Computed values

| Formula | Symmetry | System | Method | Remark | Result | measured |
|---|---|---|---|---|---|---|
| D022 titanium trialuminide | - | - | r2SCAN meta-GGA | - | formation energy from the elements -0.4 eV per atom | formation enthalpy -142.3 kJ/mol, or -0.3687 eV/atom (γ) |
| rutile TiO2 | P42/mnm | - | r2SCANh | - | incompressibility 244 GPa | bulk modulus 210 GPa (rutile) |
| C15 NbCo2 | Fd-3m | - | r2SCAN+rVV10 | - | cell volume per atom 13 Å³ per atom | volume 12.95 Å³/atom (diffraction) |
| alpha-K₂Hg₃Sn₂S₈ | - | - | r2SCAN0 | - | calculated energy band gap 3.2 eV | band gap 2.39 eV (α, orthorhombic) |
| vacancy-ordered double perovskite cesium hexabromotellurate(IV) | - | - | DFT-LDA | - | calculated minimum direct energy gap 2.03 eV | - |
| chromium tetraphosphide | C2/c, #15 | - | r2SCAN meta-GGA | - | cell volume per atom 16 Å³ per atom | - |
| rhombohedral SbI3 | R-3 | - | r2SCAN meta-GGA | - | cell volume per atom 44 Å³ per atom | volume 42.20 Å³/atom (diffraction) |
| Na2In2GeS6 | Cc | - | SCAN | - | formation energy from the elements -0.9 eV per atom | - |
| delafossite silver indium oxide | - | - | r2SCANh | - | calculated minimum direct energy gap 2.35 eV | smallest direct gap 3.0 eV (3-layer polytype, powder, diffuse reflectance) |
| beta-tripotassium hexafluoroaluminate | I4/m, #87 | - | MACE-MPA-0 (a learned potential that was trained on PBE), at its own relaxed structure and not DFT's | - | formation energy from the elements -3.2 eV per atom | K3AlF6 (I41/a): formation enthalpy -3330 kJ/mol (298 K, thermochemical tables) |
| Yb₂Ni₁₂P₇ | P6̄, #174 | - | B3LYP | - | magnetic moment 0.0 Bohr magnetons per atom | - |
| pyrochlore Sn₂Ta₂O₇ | - | structure from r2SCAN relaxation | LC-ωPBE | - | calculated energy band gap 7.2 eV | - |
| cubic strontium titanium trioxide | Pm3̄m, #221 | - | revPBE+D3 | - | highest Γ phonon frequency (with NAC) 761 1/cm | - |
| orthoferrite YbFO | - | - | BLYP | in its own antiferromagnetic order | magnetic moment 0.0 Bohr magnetons per atom | saturation moment per atom 0.009 μB (orthoferrite, in a saturating field, weak ferromagnetic moment of canted antiferromagnet) |
| Na₃VB₆O₁₃ | P2₁2₁2₁, #19 | - | r2SCAN meta-GGA | - | formation energy from the elements -2.5 eV per atom | - |
| zinc-blende beryllium selenide | - | - | r2SCAN+D3 | - | formation energy from the elements -0.9 eV per atom | - |